Simulation summary

According to HSE06, O at the N position (O_N) (site 1 of 3) in C₂N₅Zr₇ [#2] (1 of 10 replaced) has a density of electronic states g(E) within roughly 0.4 eV on either side of the Fermi level of 0.247 states/eV per atom.
At the MS1 level, TaSn2PtSe8 [P3m1] shows a density of electronic states g(E) within roughly 0.4 eV on either side of the Fermi level of 0.196 states/eV per atom.
At the r2SCAN level, Lu at the Y position (Lu_Y) in C15 Co₂Y (1 of 8 replaced) shows a density of electronic states g(E) within roughly 0.4 eV on either side of the Fermi level of 0.831 states/eV per atom, a DOS spin polarization near E_F of -57.52 %, a cell spin magnetic moment of 16.17 μ_B and a largest on-site spin moment of 1.420 μ_B.
At the HSE06 level, In₄PdSr [#11] shows a density of electronic states g(E) within roughly 0.4 eV on either side of the Fermi level of 0.344 states/eV per atom.
At the HSEsol level, a neutral Se-on-As antisite (Se_As) in As₂Sc₆SeTe₃ [#12] (36-atom supercell) shows a density of electronic states g(E) within roughly 0.4 eV on either side of the Fermi level of 0.398 states/eV per atom.
At the SG4 level, Sb at the Bi position (Sb_Bi) in BiGa₃ [#99] (1 of 8 replaced) shows a density of electronic states g(E) within roughly 0.4 eV on either side of the Fermi level of 0.468 states/eV per atom.
At the r2SCAN level, the neutral Rh vacancy (V_Rh) (site 2 of 4) in P₄Rh₇Sc₃ [#12] (28-atom supercell) (remark: doubtful: the average over energy may be far from the value at the Fermi level itself, and can even change the other way) shows a density of electronic states g(E) within roughly 0.4 eV on either side of the Fermi level of 0.511 states/eV per atom.
According to r²SCAN+rVV10, Fe substituting for Cr (12-fold site) in Cr23C6 [Fm-3m] (1 in 23) has a density of electronic states g(E) within roughly 0.4 eV on either side of the Fermi level of 0.750 states/eV per atom.
According to LAK, a neutral Sb-on-Ti antisite (Sb_Ti) (site 1 of 2) in C₂SbSiTi₄ [#187] (32-atom supercell) has a density of electronic states g(E) within roughly 0.4 eV on either side of the Fermi level of 0.478 states/eV per atom.
According to r²SCAN+SOC, Hf at the La position (Hf_La) in AgGaLa₄ [#124] (1 of 16 replaced) has a density of electronic states g(E) within roughly 0.4 eV on either side of the Fermi level of 1.179 states/eV per atom.
According to r2SCAN, vanadium at the W position in D019 Ir₃W [#194] (1 of 6 replaced) has a density of electronic states g(E) within roughly 0.4 eV on either side of the Fermi level of 0.517 states/eV per atom.
At the LDA level, a neutral Ca-on-Cu antisite (Ca_Cu) (4-fold site) in Ca₂Cu₃Ge₄Zn [#115] (30-atom supercell) shows a density of electronic states g(E) within roughly 0.4 eV on either side of the Fermi level of 0.327 states/eV per atom.
At the r²SCAN+rVV10 level, Sb substituting for Zr in 1T-ZrTe2 [P-3m1] (1 in 9) shows a density of electronic states g(E) within roughly 0.4 eV on either side of the Fermi level of 0.262 states/eV per atom.
When Ba2CoMoO6 (Fm-3m) is measured, the ordered moment is 2 μB (for Co, 4 K, neutron diffraction). According to MS1, double perovskite Ba₂CoMoO₆ has a density of electronic states g(E) within roughly 0.4 eV on either side of the Fermi level of 0.191 states/eV per atom, a DOS spin polarization near E_F of 93.85 % and a largest on-site spin moment of 1.080 μ_B.
According to LDA, CoFeMn₂ [#25] has a density of electronic states g(E) within roughly 0.4 eV on either side of the Fermi level of 1.202 states/eV per atom.
At the HSE06 level, AuNi₃Sb₄Sr₂ [#21] shows a density of electronic states g(E) within roughly 0.4 eV on either side of the Fermi level of 0.379 states/eV per atom.